We ran r2SCAN meta-GGA on RuTa2N2 [I4/mmm] and found that its average volume per atom is 11.4 Å³/atom. We ran r2SCAN meta-GGA on Ni$_3$B$_2$ [Fm$\bar{3}$m] and found that its average volume per atom is 8.4 Å³/atom. When Sr$_2$Pm$_4$H$_2$O$_7$ [C2/m] is calculated with r2SCAN meta-GGA, the average volume per atom is 15.8 Å³/atom. We ran r2SCAN meta-GGA on NiAsS [P213] (no spin) and found that its average volume per atom is 15.2 Å³/atom. As measured, NiAsS (P213) has a volume of 15.28 Å³/atom (diffraction). We ran HSEsol on KNa$_2$Be$_3$Sb$_3$ [P3m1] and found that its average volume per atom is 24.2 Å³/atom. When Y4AsP2 [C2/c] is calculated with r2SCAN meta-GGA, the average volume per atom is 25.9 Å³/atom. When tetragonal barium tin tetrafluoride is calculated with GGA-PBE, the average volume per atom is 19.2 Å³/atom. When NiCuZnGa [F$\bar{4}$3m] is calculated with r2SCAN meta-GGA, the average volume per atom is 12.2 Å³/atom. We ran r2SCAN+rVV10 on Bi₂Ir [P2₁/c] and found that its average volume per atom is 24.7 Å³/atom. When Li3Ru2F12 [Cmm2] is calculated with r2SCAN+rVV10, the average volume per atom is 11.2 Å³/atom. We ran r2SCAN meta-GGA on NpGeSi [Cc] and found that its average volume per atom is 20.5 Å³/atom. When AcOF [R$\bar{3}$m] is calculated with r2SCAN+rVV10, the average volume per atom is 17.6 Å³/atom. We ran r2SCAN+rVV10 on Rb$_3$U$_2$Cl$_9$ [R$\bar{3}$c] and found that its average volume per atom is 31.0 Å³/atom. We ran r2SCAN meta-GGA on NaY(PO$_4$)F [C2/m] and found that its average volume per atom is 12.0 Å³/atom. We ran r2SCAN0 on KBePO4 [Pna21] and found that its average volume per atom is 12.3 Å³/atom. In the lab, it shows a volume of 12.51 Å³/atom (diffraction). When Na$_2$PdSb$_2$ [Cmcm] is calculated with HSEsol, the average volume per atom is 26.2 Å³/atom. When NaSbS$_2$ [P2/c] is calculated with GGA-PBE, the average volume per atom is 23.7 Å³/atom. Experimentally, NaSbS2 (P-1) has a volume of 23.95 Å³/atom (diffraction). When RbAsF$_6$ [Fm$\bar{3}$m] is calculated with r2SCAN+rVV10, the average volume per atom is 22.8 Å³/atom. When alpha-Ta$_5$Si$_3$ [I4/mcm] is calculated with GGA-PBE, the average volume per atom is 16.0 Å³/atom. As measured, it has a volume of 15.76 Å³/atom (diffraction). When Cu2GaAlS4 [I-4] is calculated with HSE06 hybrid DFT, the average volume per atom is 18.8 Å³/atom. When CeCoGa [C2/m] is calculated with r2SCAN meta-GGA, the average volume per atom is 18.1 Å³/atom. When BaEuMg2Ag2 [Pmn21] is calculated with GGA-PBE, the average volume per atom is 28.8 Å³/atom. We ran r2SCAN meta-GGA on LaAu$_2$GaGe [I4mm] and found that its average volume per atom is 20.9 Å³/atom. When beta-VTeO$_4$ [P2$_1$/c] is calculated with r2SCAN+U, the average volume per atom is 13.6 Å³/atom. In the lab, VTeO4 (P21/c) shows a volume of 13.41 Å³/atom (diffraction).